Simulation summary

GaTeCl [Pnnm] by HSE06+D3(BJ)-ATM → calculated E_gap 3.1 eV
BiS2Sb3Te4(010) surface [Cm], slab thickness = 6.3 Å by PBE → ionization potential (IP) 4.7 eV
O1-NiO2 [P-3m1], sheet, 3 layers by revPBE → ionization potential (IP) 7.8 eV
HfMoC (hafnium molybdenum carbide) [P31m], N_C (site 1 of 2), 1 of 9 replaced by PBEsol → mean density of states in a window of roughly ±0.4 eV centred on EF 0.488 states/eV per atom
chalcopyrite CdP2Sn [I-42d], Bi_Sn, 1 of 8 replaced by r2SCAN0 (remark: doubtful: the run may have ended in a false, metastable or unconverged electronic or spin state) → calculated largest gap near EF 0.308 eV, calculated energy gap between occupied and unoccupied states 0.000 eV, cell spin magnetic moment 0.500 μB, max. atomic spin moment ms 0.059 μB; vs measured: undoped CdP2Sn (I-42d): band gap 1.17 eV
La2O3 (lanthanum oxide) [P6/mmm], N_O, (0001)-oriented, in-plane biaxial strain of +2%, 1 of 18 sites doped by PBEsol → lattice constant a 6.425 Å, c lattice constant 3.247 Å, ⟨dNN⟩ (dopant site, 4-fold coordination) 2.518 Å, volumetric strain based on volume per atom 0.419 %
intermetallic MnCo3 [P4/mmm] by PBE → mean density of states in a window of roughly ±0.4 eV centred on EF 1.123 states/eV per atom, spin polarisation of the electronic states near the Fermi level -39.46 %, max. atomic spin moment ms 2.963 μB; vs measured: Co0.75Mn0.25 (alloy, Fm-3m): ordered moment 0.6 μB (for Co, average moment)
Ca3AsPO8 [R3m] by PBE → ΔEf -2.4 eV/atom
CoSSb(001) surface [P213], slab thickness = 11.7 Å by revPBE (remark: doubtful: it includes the strain energy of another functional's geometry) → surface formation energy 0.9 J/m²
Sn2SiGeO8 [Immm] by LDA (remark: doubtful: it includes the strain energy of another functional's geometry) → ΔEf -2.2 eV/atom
β-AuSe [C2/m], (010) surface, 5.6 Å film by PBEsol → surface formation energy 0.8 J/m²
WMoSe3Te [Pmn21], sheet, 2 layers by r2SCAN+rVV10 → calculated E_gap 1.0 eV
TiTa2NbC4 (titanium tantalum niobium carbide) [R3m], neutral V_Ta (site 2 of 2), 32-atom simulation cell, with respect to the elemental phases by r2SCAN → formation enthalpy 4.2 eV
TaWN2 (tantalum tungsten nitride) [P-6m2], (11-20) facet, slab thickness = 7.2 Å by PBEsol → work function 4.6 eV
face-centered cubic Rh by rev-vdW-DF2 → atomic volume 14 Å³ per atom; vs measured: volume 13.75 Å³/atom (diffraction)
rutile O2V(100) surface, slab thickness = 11.3 Å by PBE → mean density of states in a window of roughly ±0.2 eV centred on EF 0.443 states/eV per atom, spin polarisation of the electronic states near the Fermi level 92.42 %, max. atomic spin moment ms 1.290 μB
AsH5O10P2 [P-1] by LDA (remark: doubtful) → hole effective mass (harmonic mean over directions) 6.335 mₑ
ZrI4 (zirconium iodide) [P2/c] by r2SCAN (remark: doubtful: it includes the strain energy of another functional's geometry) → ΔEf -1.3 eV/atom; vs measured: ZrI4 (phase not stated): formation enthalpy -484.93 kJ/mol (298 K)
MgO3Si [R3c] by rigid-ion Morse (force field) → lowest q = 0 optical phonon frequency ν_opt (minus sign if imaginary) 199.8 cm-1
AlIn2N5ScY [Imm2] by PBE → average bond length from Y to its 6 closest atoms 2.367 Å
SnReS4 (tin rhenium sulfide) [P-6m2], Se_S (next to 3 Re), 1 of 16 replaced by optB88-vdW → mean density of states in a window of roughly ±0.4 eV centred on EF 0.350 states/eV per atom
3R-S2W by MACE-MPA-0+D3(BJ) (machine-learned potential) → atomic volume 18 Å³ per atom; vs measured: volume 17.74 Å³/atom (diffraction)
S3Se2Zn5 [Cm] by PBE → ΔEf -0.8 eV/atom
Mg4CdZnAs4 [P1], neutral As vacancy (next to 1 Cd, 4 Mg and 2 Zn), 30-atom cell by PBEsol → mean outward relaxation of the nearest neighbours around the defect -0.111 Å, maximum host-atom displacement 0.752 Å